| formula | space group | system | theory | remark | highest-frequency Γ mode without LO–TO splitting [cm^-1] | measured |
|---|---|---|---|---|---|---|
| Br | Fmmm | under 2 GPa pressure | LDA | without LO-TO splitting | 239 | Br (Cmce) at ambient pressure: highest zone-centre phonon 302 cm⁻¹ (Raman spectroscopy) |
| Cs2SnCl4Br2 | C2/m | - | PET-OMAD-S (machine-learned potential) | without LO-TO splitting | 284 | - |
| AuNaCs2O | P4/mmm | - | vdW-DF3-opt2 | doubtful; without LO-TO splitting | 424 | - |
| Zr4GeSi | I422 | -4.5% biaxial strain in the (100) plane, other dimensions held | HSE06 | without LO-TO splitting | 373 | - |
| MoTi3N2 | Imm2 | - | PBEsol | without LO-TO splitting | 677 | - |
| InCu3Mg3 | R-3m | - | PET-OMat-S (machine-learned potential) | without LO-TO splitting | 290 | - |
| hexagonal CoMnGe | - | (10-10) biaxial strain, ε = +1.6% | PET-OMat-S (machine-learned potential) | without LO-TO splitting | 284 | - |
| Al3Ag2LiO6 | C2/m | using the LiAg2Ga3O6 cell parameters | r2SCAN | without LO-TO splitting | 669 | - |
| CuPd | P4/mmm | using the AuCu cell parameters | N12 | without LO-TO splitting | 190 | - |
| ZrAg3KSe4 | P-43m | - | HISS | without LO-TO splitting | 290 | - |
| ZnCu2SiSSe3 | Cm | - | HSE06 | without LO-TO splitting | 472 | - |
| Al4As3Sb | P3m1 | - | PBEsol | without LO-TO splitting | 373 | - |
| AuK5O2S | P4/mmm | - | r2SCAN | without LO-TO splitting | 612 | - |
| Pt2CaSrGe6 | Amm2 | - | PET-OMat-S (machine-learned potential) | without LO-TO splitting | 242 | - |
| BiY2O2 | I4/mmm | - | MACE-MPA-0 (machine-learned potential) | without LO-TO splitting | 500 | - |
| NbCrN | P4/nmm | - | SevenNet-0 (machine-learned potential) | without LO-TO splitting | 507 | - |